{"formula": "TaW3", "sg": "Fm-3m", "xc": "MACE-MPA-0 (machine-learned potential)", "cell volume per atom [A^3/atom]": 16.5}
{"formula": "Nb", "xc": "PBEsol", "density [g/cm^3]": 8.850, "mean distance to the closest neighbouring atom [Å]": 2.829, "unit-cell parameter a [Å]": 3.267, "average distance from the Nb site to its 8 nearest neighbors [Å]": 2.829, "measured": "density = 8.57 g/cm³ (at STP), a = 3.29 Å (bcc)"}
{"formula": "marcasite-type RuAs2", "xc": "PBEsol", "hole eff. mass (directional harmonic avg.) [m_e]": 0.280}
{"formula": "hexagonal close-packed La", "xc": "r2SCAN+rVV10", "cell volume per atom [A^3/atom]": 37.1, "measured": "La (Fm-3m): volume = 37.13 Å³/atom (diffraction)"}